Simulation summary

Co3Ni2Si10 (P-1, triclinic), gold replacing nickel (Au_Ni), 1 in 4 by PBE → substitution energy 2.1 eV
WMoS2Se2 (P3m1, trigonal) by HSE06 → computed largest gap near E_F 1.172 eV, computed energy gap between occupied and unoccupied states 1.172 eV [lab value: WMoS2Se2 (alloy, P63/mmc): optical gap = 1.74 eV (nanostructure, UV-Vis absorbance)]
h-ZrRuP (P-62m, hexagonal), (10-10) surface plane, 5.6 Å film by r2SCAN (remark: doubtful: it includes the strain energy of another functional's geometry) → specific surface energy 2.4 J/m^2
TiVGe4 (F222, orthorhombic), (110) surface plane, 6.5 Å film by rSCAN (remark: doubtful: it includes the strain energy of another functional's geometry) → specific surface energy 1.2 J/m^2
KNa2AsO4 (I-42m) by PBEsol → formation energy per atom -1.8 eV per atom
TiRe2 (P63/mmc, hexagonal) by AM05 → computed bandgap energy 0.0 eV
Pt3Ag2 (C2/m, monoclinic), cadmium replacing silver (Cd_Ag), 12.5% Cd by r2SCAN → density of states within about 0.4 eV of the Fermi energy 0.743 states/eV per atom
GaP, (110) surface plane, 13.5 Å film by PBE0@PBE → electron affinity 3.8 eV [lab value: electron affinity = 3.74 eV ((110) face, photoemission ionisation energy less the band gap)]
InGaSe2 (P-3m1, trigonal) by PBEsol+D3(BJ) (remark: doubtful: it includes the strain energy of another functional's geometry) → formation energy per atom -0.4 eV per atom
InGaS2 (P-6m2), neutral In-on-Ga antisite, 32-atom cell by PBE+D3(BJ) → mean outward displacement of first-shell atoms from the defect site 0.136 Å, largest host-atom relaxation distance 0.160 Å
InGaAlP3 (P3m1, trigonal), (11-20) surface plane, 7.9 Å film by PBEsol → ionization potential 5.5 eV
SiC (P3m1, trigonal), nitrogen replacing carbon (N_C) (site 5 of 5), 1 in 20 by RPBE → computed largest gap near E_F 1.630 eV, computed energy gap between occupied and unoccupied states 0.000 eV [lab value: undoped SiC (phase not stated): band gap = 3.0 eV (298 K)]